[PBEsol] Mg-La-Ni-Ga compound MgLaNi2Ga2 (P-3m1): formation enthalpy = -0.48 eV per atom
[PBEsol] K2PdNiH6 (P-3m1): formation enthalpy = -0.26 eV per atom
[PBEsol] La2Y3SbO8I2 (I4mm): formation enthalpy = -2.96 eV per atom
[r²SCAN+SOC] ordered In0.5Ga0.5Sb (Pmn2_1) (remark: doubtful: it includes the strain energy of another functional's geometry): formation enthalpy = -0.23 eV per atom
[MACE-MPA-0+D3(BJ) (machine-learned potential)] AlGa2In2P4Sb (Pm): formation enthalpy = -0.25 eV per atom
[r2SCAN] Ca-Pd-Sn compound Ca2Pd6Sn (P-3m1): formation enthalpy = -0.62 eV per atom
[MACE-MPA-0 (machine-learned potential)] Au-In-Ga compound Au4InGa2 (R-3m): formation enthalpy = -0.15 eV per atom
[MACE-MPA-0 (machine-learned potential)] BaSrCu2Ge6 (barium strontium copper germanide) (Amm2): formation enthalpy = -0.33 eV per atom
[PBEsol] HfTiMn2Cu8Ga4 (I4/mmm): formation enthalpy = -0.13 eV per atom
[r2SCAN] VPd2Au (R3m): formation enthalpy = -0.14 eV per atom
[r2SCAN] AsP3Rh4Ti4 (P-43m): formation enthalpy = -1.07 eV per atom
[PET-MAD-S 1.6 (machine-learned potential)] Ge2Mg2S2SeTe (Cm): formation enthalpy = -0.75 eV per atom
[r²SCAN+D3(BJ)] SSb2Se2 (R-3m): formation enthalpy = -0.30 eV per atom
[HSE06] Ni8Sn2Sb (Immm) (remark: doubtful: it includes the strain energy of another functional's geometry): formation enthalpy = -0.14 eV per atom
[MS1] In-Sn compound In5Sn3 (P4/mmm) (remark: doubtful: it includes the strain energy of another functional's geometry): formation enthalpy = 0.02 eV per atom
[PET-OMat-S (machine-learned potential)] CoCu5Sn6 (R-3): formation enthalpy = -0.03 eV per atom
[r2SCAN] HfTa2Se6 (hafnium tantalum selenide) (C2/m), isolated sheet, 1 layer thick (remark: doubtful: it includes the strain energy of another functional's geometry): formation enthalpy = -1.08 eV per atom
[vdW-DF-C09] LaY2B6 (lanthanum yttrium boride) (R-3m): formation enthalpy = -0.55 eV per atom
[BEEF-vdW] Ga2O7Si2 (P2_1/c) (remark: doubtful: it includes the strain energy of another functional's geometry): formation enthalpy = -2.35 eV per atom
[PBEsol] Ir-Rh-In compound IrRh4In5 (P4/mmm): formation enthalpy = -0.36 eV per atom
[r2SCAN] Ni2GaP (nickel gallium phosphide) (P2_1/c): formation enthalpy = -0.48 eV per atom
[MACE-MPA-0 (machine-learned potential)] MgZnIn4O8 (magnesium zinc indium oxide) (R3m): formation enthalpy = -1.85 eV per atom
[rMS-RPBEl] Al4As3ScSe3 (Pmm2): formation enthalpy = -0.70 eV per atom
[SevenNet-0 (machine-learned potential)] Cs2RhF6 (cesium rhodium fluoride) (P-3m1): formation enthalpy = -2.22 eV per atom
[PBEsol] Ta-Sn compound TaSn2 (I4/mcm): formation enthalpy = -0.06 eV per atom
[r2SCAN] Mn-Au-Ag compound MnAu4Ag (P4/mmm) (remark: not the ground state): formation enthalpy = -0.16 eV per atom
[SevenNet-0 (machine-learned potential)] Ca4Pt2Pd (R-3m): formation enthalpy = -0.80 eV per atom
[AM05] Mg2O8SiSnZn2 (C2/m) (remark: doubtful: it includes the strain energy of another functional's geometry): formation enthalpy = -2.07 eV per atom
[r2SCAN] AsBiPSn4 (P2_1/m): formation enthalpy = 0.06 eV per atom
[LDA] CsBF4 (Pnma) (remark: doubtful: it includes the strain energy of another functional's geometry): formation enthalpy = -3.20 eV per atom [experiment: formation enthalpy -1888 kJ/mol (298.15 K, National Bureau of Standards critical evaluation of thermochemical measurements)]
[r2SCAN] Sr2BeP2 (Cmc21): formation enthalpy = -1.07 eV per atom
[PET-MAD-S 1.6 (machine-learned potential)] Au-Cu-In compound Au8CuIn2 (Immm): formation enthalpy = -0.09 eV per atom